Calculated properties

Calculations on neptunium dodecaboride (space group Fm-3m) with PBEsol yield a V/N of 7.8 Å3/atom.

Calculations on La3LuO9Y2 (space group P3m1) (biaxially strained by -2.25% in the (10-10) plane) with CHGNet 0.3.0 (machine-learned potential) yield a V/N of 15.0 Å3/atom.

With SCAN+rVV10, we obtain for S4Sn3Te2 (space group P3m1) (biaxially strained by -1% in the (0001) plane) a V/N of 25.7 Å3/atom.

Calculations on CsHfI3 (space group P63/mmc) with MACE-MPA-0 (machine-learned potential) yield a V/N of 41.9 Å3/atom.

Calculations on ordered Cd0.25Zn0.75Se0.5Te0.5 (space group R3m) with r²SCAN yield a V/N of 22.2 Å3/atom.

When Ga (Cmcm) is measured, the volume is 18.68 Å³/atom (257 K, diffraction). With MACE-MPA-0 (machine-learned potential), we obtain for Ga (space group Pa-3) a V/N of 19.3 Å3/atom.

With PBEsol, we obtain for AgCuGa4NiPt (space group Pmm2) a V/N of 14.4 Å3/atom.

Calculations on Al6Cu2NiPt (space group P3m1) with PET-OMat-S (machine-learned potential) yield a V/N of 15.0 Å3/atom.

Calculations on ilmenite-type zinc metatitanate (R-3 ordered phase, 25% dissimilar pairs) with PBEsol yield a V/N of 10.3 Å3/atom.

With PET-OMAD-S (machine-learned potential), we obtain for PbSn2Te4Zn (space group P4mm) (pressure: 6 GPa) a V/N of 26.7 Å3/atom.

Calculations on Al5Cu2Ni2Rh (space group P4mm) with r2SCAN+SOC yield a V/N of 12.5 Å3/atom.

Calculations on Li2Ba2SbBi (space group P-6m2) with HSE06 yield a V/N of 32.5 Å3/atom.

Calculations on CuPd6Sb2 (space group P-62m) with PET-OMat-S (machine-learned potential) yield a V/N of 16.6 Å3/atom.

Measurements on PoY (Fm-3m) find a volume of 30.53 Å³/atom (diffraction). Calculations on PoY (space group Fm-3m) with LDA yield a V/N of 29.7 Å3/atom.

Experiment gives Ni3Ti (P63/mmc) at ambient pressure a volume of 11.67 Å³/atom (diffraction). With MS-PBEl, we obtain for Ni3Ti (space group Pmmn) (pressure: 5 GPa) a V/N of 11.2 Å3/atom.

With MACE-MPA-0 (machine-learned potential), we obtain for CuIn2Bi (space group R3m) a V/N of 25.4 Å3/atom.

In the lab, C18H12F4 (P-1) shows a volume of 10.41 Å³/atom (183 K, diffraction). Calculations on C18H12F4 (space group P-1) with r2SCAN+D3(BJ) yield a V/N of 9.9 Å3/atom.

Measurements on CuYS2 (Pnma) find a volume of 21.06 Å³/atom (diffraction). Calculations on CuYS2 (space group P-4m2) with r²SCAN yield a V/N of 23.2 Å3/atom.

With MACE-MPA-0 (machine-learned potential), we obtain for AlIn2Sb3 (space group I4/mmm) (under uniaxial strain of +1.5% in the [110] direction) a V/N of 27.4 Å3/atom.

With Stillinger-Weber (force field), we obtain for Cd2S2TeZn (space group P3m1) (under uniaxial strain of +1.5% in the [1-100] direction) a V/N of 25.9 Å3/atom.

Calculations on CrSBr (space group Pmmn) with rev-vdW-DF2 yield a V/N of 22.1 Å3/atom.

With BEEF-vdW, we obtain for ordered InP0.375Sb0.625 (space group P3m1) a V/N of 33.3 Å3/atom.

With TM, we obtain for Ba2ScN4 (space group I4/mmm) a V/N of 17.8 Å3/atom.

With PBEsol, we obtain for Cu4Pt3Ta3 (space group P3m1) a V/N of 14.7 Å3/atom.